DFT results

crystal  space group  theory  lattice parameter a [Å]  c [Å]  D_calc [g/cm³]  average nearest-neighbor distance ⟨dNN⟩ [Å]  experiment
CaAgBi  P6_3mc  r2SCAN  4.850  7.837  7.425  2.989  a = 4.802, c = 7.826 Å (powder XRD)